Simulation summary

With hybrid DFT (HSE06), we obtain for titanite-type CaTiGeO₅ [P2₁/c] a calculated smallest direct band-gap energy Eg,dir of 4.87 eV, a theoretical density of 4.10 g cm⁻³ and an energy relative to the most stable decomposition products of -22 meV atom⁻¹. Calculations on Cu2BeSnSe4 [I-4] with DFT (r2SCAN) yield a theoretical density of 5.50 g cm⁻³, an energy relative to the most stable decomposition products of 18 meV atom⁻¹ and a cohesive energy of 3.60 eV per atom. With DFT (r2SCAN), we obtain for hexagonal LuPdIn [P-62m] a G of 38 GPa and an elastic modulus (E) of 102 GPa. With DFT (r2SCAN), we obtain for interstitial Zn in PtSi64 [R-3m] an insertion voltage for a single Zn atom of -1.05 V, a relaxation volume of one Zn interstitial of 10.0 Å³ and a change in total magnetic moment of the cell on adding one Zn atom of 0.00 Bohr magnetons. Calculations on O vacancy in Li2BeSiO4 [Pc] with the study of a defect in HSE06 (with r²SCAN's lattice and size correction) yield a HSE06 donor charge transition level below the conduction band minimum of 4.51 eV, a HSE06 acceptor ionisation energy of the defect, measured from the top of the valence band of 7.77 eV and a HSE06 depth of the defect's deepest level from the nearer band edge of 3.54 eV. With r²SCAN+rVV10, we obtain for tetragonal europium oxyiodide (EuOI) [P4/nmm] a mean atomic volume of 24.5 A^3/atom. Measurements on EuOI (P4/nmm) find a volume of 24.41 Å³/atom (diffraction). With DFT (r2SCAN), we obtain for monoclinic Pr₇CrNb₈O₃₂ [C2] a formation energy from the elements of -3.27 eV per atom. With DFT (r2SCAN), we obtain for the (11-23) surface of Ti2NbMo2 [R-3m] an electron work function of 3.65 eV. Calculations on a (111)-oriented tetragonal Ti₂Al surface [I4/mcm] with DFT (r2SCAN) yield a surface energy γ of 1.73 J/m^2. Calculations on NiSi31B16P16 [C2] with DFT (r2SCAN) yield a largest local moment of 0.80 Bohr magnetons, a magnetization of 0.00 T and a magnetic energy difference ΔE = E_other − EFM (lowest-energy other order) of -12 meV per magnetic atom. With r²SCAN+rVV10, we obtain for a (11-20)-oriented hexagonal BaAl₅ surface [P6/mmm] an electron work function of 3.80 eV. With DFT (r2SCAN), we obtain for NaScGe₂O₆ pyroxene a degree of elongation of the equilibrium particle shape of 1.201, a flatness of the minimum-surface-energy crystal shape of 1.11, a percentage of total facet area from the dominant form in the equilibrium morphology of 52 %, a ⟨γ⟩_Wulff of 0.95 J/m^2, an E_form (5 nm NP) of -2.325 eV per atom and a sphericity Ψ of the equilibrium particle shape of 0.87. With DFT (r2SCAN), we obtain for a (20-1)-oriented monoclinic Pt₂Ge₅ surface [C2/c] a surface energy γ of 0.62 J/m^2. With RPBE, we obtain for the (110) surface of Sc2CoIn [Fm-3m] a H adsorption energy (RPBE) of -0.83 eV, an E_ads of OH (RPBE) of -2.07 eV and an E_ads(H) − E_ads(OH) (RPBE) of 1.24 eV. With DFT (r2SCAN), we obtain for rhombohedral Cd₂Al₂O₅ [R3m] a theoretical density of 5.68 g cm⁻³, an energy relative to the most stable decomposition products of 247 meV atom⁻¹ and a cohesive energy of 4.76 eV per atom. Calculations on hexagonal Sc₂GeTe [P6₃/mmc] (spin-unpolarized) with DFT (r2SCAN) yield a formation energy from the elements of -1.20 eV per atom. Calculations on a (111)-oriented tetragonal TcCuAl₂ surface [P4/mmm] with DFT (r2SCAN) yield a surface energy γ of 1.80 J/m^2. With BEEF-vdW, on RPBE's structures, we obtain for a (110)-oriented tetragonal Cu₈Sn surface [I4/mmm] (remark: relaxed again to a volume 8% larger than its try's) an E_ads(H) from BEEF-vdW of 0.09 eV. With DD-r²SCANH with spin-orbit coupling, we obtain for Na2WTe4O12 [C2/c] a calculated bandgap energy of 4.75 eV. With DFT (r2SCAN), we obtain for orthorhombic Rh₅Si₃ [Pbam] a mean atomic volume of 13.2 A^3/atom. Calculations on the (110) surface of CuTa2O6 [P42/mnm] with DFT (r2SCAN) yield a surface energy γ of 0.99 J/m^2. With DFT (r2SCAN), we obtain for cubic GdHg [Pm-3m] a largest local moment of 7.35 Bohr magnetons, a magnetization of 1.75 T, an abs(P(EF)) of 19 % and a magnetic energy difference ΔE = E_other − EFM (lowest-energy other order) of 22 meV per magnetic atom. With r²SCANh, we obtain for Zn16GeSi7O32 [I-4] a magnetization M of 0.00 Bohr magnetons per atom. With DFT (r2SCAN), we obtain for tetragonal Pt₅Cu₄Ge [P4/m] a magnetization M of 0.00 Bohr magnetons per atom. Calculations on monoclinic InSb₂Se₃ [C2/m] with r²SCAN+rVV10 yield a theoretical density of 5.21 g cm⁻³, an energy relative to the most stable decomposition products of 140 meV atom⁻¹, a cohesive energy of 2.99 eV per atom and a density of states at the Fermi level of 0.15 per eV per atom. With HSE06 with spin-orbit coupling where it matters, at 300 K, we obtain for ZnAlAsSe [Pmn21] a hole density-of-states effective mass (HSE06) of 0.65 mₑ. With band alignment in G0W0 (on r²SCAN's bands), we obtain for a (010)-oriented pyroxene-type BiGaO₃ surface (remark: about 1.7 eV more on a face of like energy) an E_vac − E_VBM at the G0W0 level of 5.87 eV, a G0W0 electron affinity of 2.39 eV and an Ev(InP) − Ev (G0W0, lowest-energy facet) of -0.11 eV. Calculations on tetragonal nickel rhodite (NiRh₂O₄) [I4₁/amd] with DFT (r2SCAN) yield a formation energy from the elements of -0.93 eV per atom. Calculations on CaCrO3 [Pnma] with r²SCAN+U+rVV10 yield a bulk modulus of 199 GPa. In experiments on CaCrO3 (Pnma), the bulk modulus is 189 GPa (perovskite, 298 K, high-pressure x-ray diffraction). With DFT (r2SCAN), we obtain for cubic MnPtSb [F-43m] a largest local moment of 4.13 Bohr magnetons, a magnetization of 0.81 T, an abs(P(EF)) of 43 % and a magnetic energy difference ΔE = E_other − EFM (lowest-energy other order) of 123 meV per magnetic atom. In the lab, it shows an ordered moment of 4.02 μB (for Mn, XMCD sum rules) and a saturation magnetisation of 0.691 T (bulk value, approximate). With hybrid DFT (HSE06), we obtain for tetragonal AgAl₃As₂Se₂ [P-4m2] a calculated smallest direct band-gap energy Eg,dir of 2.06 eV, a calculated electronic band gap Eg with SOC included of 1.99 eV, a theoretical density of 4.31 g cm⁻³ and an energy relative to the most stable decomposition products of 18 meV atom⁻¹. With r²SCAN+rVV10, we obtain for orthorhombic La₂Pb₅ [Cmmm] a G of 28 GPa and an elastic modulus (E) of 72 GPa.